DFT results

compound & symmetry & system & method & remark & result & observed \\
\hline
AlGaInP3 & P3m1 & - & PET-MAD-S 1.6 (machine-learned potential) & - & arithmetic mean of the Voigt and Reuss shear moduli 39.99 GPa; E_VRH 101.6 GPa; second-order elastic constant C11 134.0 GPa; second-order elastic constant C12 46.26 GPa; second-order elastic constant C13 38.43 GPa; second-order elastic constant C33 149.1 GPa & - \\
PbLaO2Br & I4mm & - & SevenNet-l3i5+D3(BJ) (machine-learned potential) & - & lowest zone-centre optic mode frequency (negative when imaginary) 62.97 cm^-1 & - \\
Mn3BaO6 & C2/m & - & PBE+U & - & highest spin magnetic moment among all atomic sites 3.890 μ_B & - \\
η-AuSn4 & Ccce & +1.8% shear strain between [001] and [100] & r2SCAN & - & average DOS within approximately ±0.2 eV of the Fermi level 0.407 states/eV per atom; elastic strain energy 0.812 meV/atom; tangential stress 0.553 GPa & - \\
Pt2SnS2Se4 & Cm & - & HSE06+D3 & - & average distance from the Sn site to its 6 nearest neighbors 2.613 Å & - \\
Ca2ZrPt7P3 & I-4m2 & - & SevenNet-l3i5 (machine-learned potential) & - & compression modulus 149 GPa & - \\
Zn3HgS3Te & R3m & -0.8% (0001) biaxial strain & N12 & - & elastic strain energy 1.197 meV/atom; mean in-plane normal stress in the tension-positive convention -0.871 GPa & - \\
InNiSc2O6 & R3 & - & HSE12s & - & net magnetic moment μ 0.10 μ_B/atom & - \\
TiSiO4 & P2_1 & - & SevenNet-0 (machine-learned potential) & - & mean atomic volume 18.7 Å³/atom & - \\
GdPdSn & P-62m & - & PBEsol & - & mean atomic volume 21.5 Å³/atom & GdPdSn (Pnma): volume 22.08 Å³/atom (diffraction) \\
CdPd3 & Pm-3m & - & HSE06 & - & mean atomic volume 16.1 Å³/atom & - \\
Al4Rh2Fe & I4/mmm & - & PBEsol+DMFT & - & long-time d-shell moment in the paramagnet (maximum over sites) 0.229 μ_B; highest instantaneous on-site magnetic moment of the d electrons 1.680 μ_B; ratio of the quasiparticle effective mass to the band mass 1.193 & - \\
Al2Ga3P4Sb & R3m & -1.5% (11-20) biaxial strain & SevenNet-0 (machine-learned potential) & - & mean atomic volume 21.8 Å³/atom & - \\
NiRuPtSi3 & Pm & - & r2SCAN+rVV10 & - & average DOS within approximately ±0.4 eV of the Fermi level 0.270 states/eV per atom & - \\
In5Al3Pd2Ce & Cm & -1.5% (100) biaxial strain & r2SCAN & - & net magnetic moment μ 0.10 μ_B/atom & - \\
Co2WAl2 & I4/mmm & - & LDA & - & net magnetic moment μ 0.21 μ_B/atom & - \\
Pt5Co2Fe & Imma & - & SOGGA & - & calculated electronic band gap 0.00 eV & - \\
GaZn2AlNi3 & C2/m & -0.8% (010) biaxial strain & r2SCAN & - & lattice constant a 5.605 Å; b-axis lattice constant 8.039 Å; unit cell dimension c 4.873 Å; theoretical density 7.439 g/cc; average nearest-neighbour interatomic distance 2.438 Å; minimum first-shell distance around Zn 2.437 Å & - \\
MnTi2F9 & P-3m1 & - & HSE12 & - & mean atomic volume 15.4 Å³/atom & - \\
La5PSb4 & I4/mmm & +3.6% biaxial strain in the (001) plane & GAM & - & mean atomic volume 37.3 Å³/atom & - \\
TiCr2MnSe6 & R3 & - & r2SCAN & - & net magnetic moment μ 0.10 μ_B/atom & - \\
TiMg2O4 & Imma & -2.4% (010) biaxial strain & PBEsol & doubtful & hole effective mass mh* harmonically averaged over directions 1.989 m_e & - \\
4H-GeC & - & uniaxial ε_[0001] = -4.5%, ε⊥ = 0 & LDA & - & average electron effective mass 0.34 m_e & - \\
La2AlSi2 & Immm & - & optB86b-vdW & - & mean atomic volume 23.2 Å³/atom & - \\
Y2CoNi & P4/mmm & - & LDA & - & average DOS within approximately ±0.2 eV of the Fermi level 0.685 states/eV per atom; avg. Fermi velocity vF 3.835 10⁵ m/s; highest spin magnetic moment among all atomic sites 0.000 μ_B & - \\
Sn6GeSi5 & P3m1 & -0.75% (11-20) biaxial strain & GFN1-xTB (tight binding) & - & mean atomic volume 27.4 Å³/atom & - \\
ZrTi5Fe4Cu2 & I4/mmm & - & PBEsol & - & mean atomic volume 13.5 Å³/atom & - \\
HfTi3O8 & Cm & +1% biaxial strain in the (001) plane & PET-OMat-S (machine-learned potential) & - & mean atomic volume 12.5 Å³/atom & - \\
Cs2PdF3I & Amm2 & - & r2SCAN & doubtful & hole effective mass mh* harmonically averaged over directions 1.300 m_e & - \\
SnZnPb2Te4 & P2/m & - & r2SCAN & - & average distance from the Zn site to its 6 nearest neighbors 2.992 Å & - \\
Pt3Nb5 & P-4m2 & - & PET-MAD-S 1.6 (machine-learned potential) & - & compression modulus 179 GPa & - \\
TiZr2C2 & Immm & - & HSE06 & - & compression modulus 177 GPa & - \\